Calculated properties

| compound | symmetry | case | measured | theory | volume [Å³/atom] |
|---|---|---|---|---|---|
| orthorhombic NbMnIr | Imma | - | - | r²SCAN | 15.1 |
| perovskite calcium zirconium sulfide | Pnma | - | - | r²SCAN+rVV10 | 22.0 |
| orthorhombic SrNiGe | Pnma | - | volume = 22.71 Å³/atom (293 K, diffraction) | r²SCAN | 22.5 |
| geikielite (magnesium metatitanate) | - | - | volume = 10.26 Å³/atom (diffraction) | optB86b-vdW | 10.3 |
| tetragonal Nb3Te2 | I4/mmm | - | - | r²SCAN+D4 | 22.8 |
| monoclinic Ca23Hf4GeO32 | Cm | - | - | r²SCAN0 | 14.4 |
| trigonal MgZn2P2 | P-3m1 | - | - | r²SCAN+rVV10 | 17.1 |
| monoclinic Zr2Se3 | C2/m | - | - | r²SCAN | 23.2 |
| hexagonal BaCo2In9 | P6/mmm | - | - | r²SCAN+rVV10 | 23.1 |
| cubic Hf4N | P-43m | nonmagnetic calculation | - | r²SCAN | 20.6 |
| monoclinic Mg2CdZn2Te5 | C2 | - | - | r²SCAN+rVV10 | 31.4 |
| Y11Rh4In9 | Cmmm | - | - | r²SCAN | 24.3 |
| hexagonal TiCoGe | P-62m | - | - | r²SCAN | 13.7 |
| Pd7Au4Hg | P-1 | - | - | r²SCAN | 16.2 |
| Pr2Ni5B4 | C2/m | - | - | r²SCAN | 12.5 |
| tetragonal ScTiN2 | P4/mmm | - | - | r²SCAN | 10.3 |
| Cd2BeO3 | Cmc21 | - | - | HSE06 | 12.1 |
| Zr2C | Pn-3m | no spin | - | r²SCAN | 20.2 |
| hexagonal TiMnGe | P-62m | - | - | r²SCAN | 15.2 |
| orthorhombic AcMgIn2 | Pnma | - | - | r²SCAN | 30.0 |
| monoclinic germanium phosphide | - | - | volume = 20.75 Å³/atom (90 K, diffraction) | r²SCAN+rVV10 | 21.4 |
| tetragonal Cu6TiO8 | I422 | - | - | r²SCAN | 12.3 |
| tetragonal CaPtBi2 | P4/nmm | - | - | r²SCAN+rVV10 | 25.8 |
| hexagonal Hf2CdN | P6_3/mmc | - | - | r²SCAN | 16.8 |
| monoclinic LaC2BrO6 | C2/c | - | - | r²SCAN+rVV10 | 14.4 |
| Sr8As5Cl | I-4 | - | - | r²SCAN+rVV10 | 29.8 |
| Cs12Pb11SnBr24Cl12 | C2/m | - | - | HSEsol | 36.1 |
| chalcostibite-type copper antimony diselenide | - | - | - | r²SCAN+rVV10 | 23.5 |
| tetragonal LaMnC | P4_2/nnm | - | - | r²SCAN+rVV10 | 19.0 |
| hexagonal Y4GaN3 | P6_3/mmc | - | - | r²SCAN+rVV10 | 17.1 |
| rhombohedral Sc16Ge15RuO56 | R-3m | - | - | r²SCAN | 10.1 |
| Co(H2PO2)Cl·H2O | Pbca | - | volume = 11.50 Å³/atom (diffraction) | r²SCAN+rVV10 | 11.1 |